| Crystal | Symmetry | System | Functional | Remark | Result | expt. |
|---|---|---|---|---|---|---|
| Ir7Rh2 | P-31m | - | r2SCAN+D3(BJ)+SOC | - | density of states N(E) averaged over approximately EF ± 0.2 eV 0.962 states/eV per atom | - |
| rhombohedral La2BiS | R-3m, rhombohedral | - | LDA | - | density of states N(E) averaged over approximately EF ± 0.2 eV 0.522 states/eV per atom; mean Fermi velocity ⟨vF⟩ 4.336 10⁵ m/s | - |
| TaSn3S6Se2 | - | neutral S vacancy (V_S) (site 6 of 6) in a sheet, 36-atom supercell, referenced to the pure elements | r2SCAN+SOC | doubtful: it includes the strain energy of another functional's geometry | formation energy E_f 2.11 eV | - |
| Ca3AuSn3Ge2 | P31m | neutral Ge vacancy, 27-atom cell, from the pure elements | r2SCAN | - | formation energy E_f 0.51 eV | - |
| tetragonal HfNb5Mn4Ru2 | I4mm, tetragonal | well-separated dopants | HSEsol | doubtful: it includes the strain energy of another functional's geometry | binding energy Eb of the defect pair (negative for attraction) -0.156 eV | - |
| Sc2VAlO6 | R3 | - | PBEsol | - | density of states N(E) averaged over approximately EF ± 0.4 eV 0.376 states/eV per atom; spin polarisation near the Fermi level 99.98 %; Hill-averaged shear modulus GH 79.64 GPa; Young's modulus E in the Hill approximation 210.8 GPa; C11 344.3 GPa; C12 184.5 GPa | - |
| chalcopyrite CuBS2 | - | Se atom occupying a S lattice site (Se_S), 1 out of 16 | PBEsol | - | theoretical widest gap in the density of states around EF 1.575 eV; theoretical HOMO-LUMO gap 1.575 eV | undoped CuBS2 (I-42d): band gap 3.61 eV (powder, UV-Vis diffuse reflectance) |
| cubic TiMnIrZn | F-43m, cubic | (110) face, 8.5 Å thick film | mBEEF | doubtful | density of states N(E) averaged over approximately EF ± 0.2 eV 0.473 states/eV per atom; spin polarisation near the Fermi level 11.95 %; maximum local spin moment 4.065 μ_B | - |
| SrNiGe3 | I4mm | - | rev-vdW-DF2 | - | theoretical electronic band gap 0.00 eV | - |
| Ba2MgF6 | P-3m1 | neutral Li interstitial, 27-atom cell | LDA | doubtful | total magnetization of the cell 0.004 μ_B; maximum local spin moment 0.001 μ_B | - |
| BeCN2 | I-42d | (110) surface, 13.6 Å film | r2SCAN | - | E_vac − E_CBM 2.09 eV | - |
| hexagonal LaPdIn | P-62m, hexagonal | - | r2SCAN | - | mean atomic volume 24.2 Å^3/atom | - |
| hexagonal TiZnGa | P-6m2, hexagonal | (11-20) face, 12.5 Å thick film | HSE06 | - | work function φ 4.67 eV | - |
| Pd7CuAs2 | I4/mmm | Si substituting for As, 1 in 6 | r2SCAN | - | a-axis length 3.979 angstrom; c lattice constant 19.64 angstrom; ⟨d⟩ from the doped site to its 8 NNs 2.447 angstrom; change in average atomic volume -0.908 % | - |
| monoclinic TiV2Se6 | C2/m, monoclinic | nanosheet, 1-layer | HISS | doubtful: the cells may be in different spin or electronic states, so their differences needn't come from the stated change | maximum local spin moment 1.827 μ_B | - |
| chalcopyrite AgGaSe2 | - | P atom occupying a Se lattice site (P_Se), 1 out of 16 | r2SCAN | - | total magnetization of the cell 0.999 μ_B; maximum local spin moment 0.262 μ_B | - |